Computed values

Q: What does DFT-r2SCAN give for TaNbMo12 in R-3 (+0.75% biaxial strain in the (0001) plane)?
A: The ε_⊥ (normal to the (0001) plane) is -0.735 %.

Task: estimate the DFT-PBEsol result for β-Sn in I41/amd (+4.5% shear strain between [110] and [001]).
Answer: electronic DOS in a window of about ±0.2 eV centered on the Fermi energy 0.469 states/eV per atom, average electron speed at the Fermi level 12.73 10⁵ m/s, total energy per atom referenced to zero strain 3.482 meV/atom and τ 0.964 GPa

Task: estimate the r2SCAN+D3(BJ) result for C6H18AlCl3N2 in Pnma (uniaxially strained by +1% along [100]).
Answer: volume per atom 9.9 A^3/atom
Experiment gives unstrained C6H18AlCl3N2 (Pnma) a volume of 10.38 Å³/atom (203 K, diffraction).

Q: What does MACE-MPA-0 (machine-learned potential) give for In2AlAs2Sb in P-3m1 (-0.5% biaxial strain in the (0001) plane)?
A: The volume per atom is 23.4 A^3/atom.

Task: estimate the DFT-PBEsol result for BaPRb in F-43m (in the KBaP lattice).
Answer: median photon energy hν for optical transitions 3.373 eV

Task: estimate the rVV10 result for rock salt burnt lime in Fm-3m (-3.6% biaxial (110) strain at constant perpendicular cell length).
Answer: electron effective mass m* 0.55 mₑ
When unstrained CaO (phase not stated) is measured, the electron mass is 0.68 m_e (700 to 800 K, polaron, Hall mobility).

Q: What does PET-OMat-S+D3(BJ) (machine-learned potential) give for Ga2SeTe in P-6m2 (remark: without LO-TO splitting)?
A: The highest-frequency Γ mode without LO–TO splitting is 287 cm-1.

Task: estimate the WC result for CaRhAs in P213.
Answer: electronic DOS in a window of about ±0.4 eV centered on the Fermi energy 0.360 states/eV per atom

Task: estimate the DFT-PBEsol result for As3In7P4 in R3m (ordering with R3m symmetry, 29% of pairs unlike) (remark: doubtful: the gap is so narrow that the bands may be crossed or inverted).
Answer: theoretical VBM–CBM gap 0.02 eV

Q: What does Stillinger-Weber (force field) give for Cd3Se2Te in P31m?
A: The volume per atom is 29.7 A^3/atom.

Q: What does DFT-r2SCAN give for As4Ba3Cu2Mg2 in P-3m1 (in the Ba3Mg2Cu2Sb4 lattice)?
A: The Hill shear modulus is 7.75 GPa, the aggregate Young's modulus Y (VRH) is 20.94 GPa, the second-order elastic constant C11 is 33.07 GPa, the second-order elastic constant C12 is 31.73 GPa and the second-order elastic constant C13 is 5.18 GPa.

Task: estimate the PET-MAD-S 1.6 (machine-learned potential) result for AsBiFr3Na2Rb in P3m1.
Answer: formation enthalpy -0.43 eV atom⁻¹

Q: What does DFT-PBEsol give for CoFeMnPt in I-4m2 (in the MnFeCoNi lattice)?
A: The electronic DOS in a window of about ±0.2 eV centered on the Fermi energy is 1.254 states/eV per atom, the average electron speed at the Fermi level is 3.025 10⁵ m/s, the spin polarization near the Fermi level is 22.63 %, the Hill shear modulus is 190.4 GPa, the aggregate Young's modulus Y (VRH) is 495.7 GPa and the second-order elastic constant C11 is 526.4 GPa.

Q: What does PET-OMat-S (machine-learned potential) give for Hf4InPt4Sb2Tl in I-4?
A: The formation enthalpy is -0.83 eV atom⁻¹.

Q: What does r2SCAN+D3(BJ) give for vanadium(IV) oxide (VO2) in Fmm2?
A: The volume per atom is 10.4 A^3/atom.
In experiments on VO2 (P21/c), the volume is 9.79 Å³/atom (diffraction).

Task: estimate the DFT-r2SCAN result for Ge3Pb4Sn in Cmm2.
Answer: electronic DOS in a window of about ±0.2 eV centered on the Fermi energy 0.222 states/eV per atom